alpha-AlF3 (space group R-3c); optB88-vdW; electron effective mass 1.34 m_e
ordered Sn0.375Si0.125Ge0.5 (space group Amm2), +1.6% uniaxial strain along [001]; GFN1-xTB (tight binding); volume 26.1 Å³/atom
MoPtSi (space group P-62m), at 3 GPa; PBE; density of states within about 0.2 eV of the Fermi level 0.567 states/eV per atom
ScLuO3 (space group R-3c), on the lattice of YLuO3; PBEsol; hole mass (harmonic mean over directions) 0.792 m_e
LaZrNO2 (space group Pmma), at 2.5 GPa; PBEsol; electron effective mass 0.49 m_e
Ga2InP2Sb (space group Imm2); PET-OMat-S (machine-learned potential); bulk modulus 57 GPa
InFeSrF7 (space group C2/c); r2SCAN; largest spin moment on one atom 3.690 μB
Cu4PtLu (space group F-43m); PET-OMat-S (machine-learned potential); formation energy -0.42 eV/atom
MoReN2O2 (space group Pc), at 4 GPa; r2SCAN; density of states within about 0.4 eV of the Fermi level 0.290 states/eV per atom
VTiNb2O8 (space group Cm), -1.6% biaxial strain in the (001) plane; HSE06; theoretical band gap 0.00 eV
ZnCd2S2Se (space group Imm2), -1.6% biaxial strain in the (010) plane; PBE (remark: doubtful); mean electronic relative permittivity 6.734; long-wavelength refractive index (mean over directions) 2.595
WO3 (space group P4/nmm); PET-OMAD-S (machine-learned potential); lowest optical phonon at the zone centre (negative if imaginary) -103.9 cm⁻¹
Pd2SnTe4Se2 (space group P3m1); MACE-MPA-0 (machine-learned potential) (remark: doubtful: it includes the strain energy of another functional's geometry); formation energy -0.23 eV/atom
SnNbSr2O6 (space group I4/m); r2SCAN (remark: doubtful: it includes the strain energy of another functional's geometry); formation energy -2.75 eV/atom
ZrHf5N6 (space group P2/m), +2% biaxial strain in the (001) plane, other dimensions held; PBEsol; density of states within about 0.4 eV of the Fermi level 0.295 states/eV per atom; energy relative to the unstrained cell 17.73 meV/atom; mean in-plane stress, positive in tension 12.11 GPa
BaSrTi2O6 (space group R3m), -1% biaxial strain in the (0001) plane; PBEsol+U; theoretical band gap 2.32 eV [expt.: Ba0.5Sr0.5TiO3 (alloy, Pm-3m): optical gap = 3.96 eV (film)]
NiPd2CoGe4 (space group Pm), -0.75% uniaxial strain along [001]; LDA; lattice constant a 5.507 Å; lattice constant b 3.413 Å; lattice constant c 5.953 Å; density 9.217 g/cm³; mean distance to the nearest neighbour 2.369 Å; shortest distance from Ni to its first shell of neighbours 2.391 Å
CdAgYEr (space group F-43m); PBEsol; density 8.226 g/cm³; mean distance to the nearest neighbour 3.149 Å; lattice constant a 7.273 Å; mean distance from the Ag site to its 8 nearest neighbours 3.149 Å
PdFe3Li3O8 (space group R-3m), +1.6% biaxial strain in the (0001) plane; r2SCAN; theoretical band gap 0.74 eV
CoNiB (space group Ima2), -1.6% biaxial strain in the (001) plane; PBEsol; longest distance from Co to its first shell of neighbours 2.641 Å; strain normal to the (001) plane 1.601 %
TiWSSe3 (space group P3m1); GFN1-xTB (tight binding); volume 18.2 Å³/atom
In2AlAs2Sb (space group Imm2), -1% uniaxial strain along [001]; PBEsol; volume 28.3 Å³/atom
InGa3Te4 (space group P3m1), on the lattice of InGa3Se4; PET-OMat-S+D3(BJ) (machine-learned potential); bulk modulus 66 GPa
Sc3InN4 (space group C2/m); r2SCAN; elastic Debye temperature 735.4 K
KRbAl2Ge2O8 (space group P3), +3% biaxial strain in the (0001) plane; r2SCAN; theoretical smallest direct gap 4.316 eV
Ba2ZrPbO6 (space group Fm-3m), -2% biaxial strain in the (111) plane; MACE-MPA-0 (machine-learned potential); energy relative to the unstrained cell 9.286 meV/atom; mean in-plane stress, positive in tension -4.767 GPa
AlAuS2 (space group P4/mmm), -0.5% biaxial strain in the (010) plane; LDA; density of states within about 0.4 eV of the Fermi level 0.322 states/eV per atom
L21 SnFeRu2, -1.2% biaxial strain in the (001) plane; SevenNet-l3i5 (machine-learned potential); volume 14.7 Å³/atom [expt.: unstrained SnFeRu2 (Fm-3m): volume = 14.91 Å³/atom (diffraction)]
CaBe2As2 (space group P-3m1), -1% uniaxial strain along [0001]; PET-OMAD-S+D3(BJ) (machine-learned potential) (remark: without LO-TO splitting); highest zone-center phonon 492 cm-1
Sn3HfS2Se6 (space group P3m1); HSE06@PBE; theoretical band gap 1.16 eV
Ge3Si (space group P-4m2), +4.5% shear strain between [100] and [001]; vdW-DF; lowest optical phonon at the zone centre (negative if imaginary) 84.43 cm⁻¹
SrB6 (space group Pm-3m), -0.8% uniaxial strain along [110]; PET-OMAD-S (machine-learned potential) (remark: without LO-TO splitting); highest zone-center phonon 1192 cm-1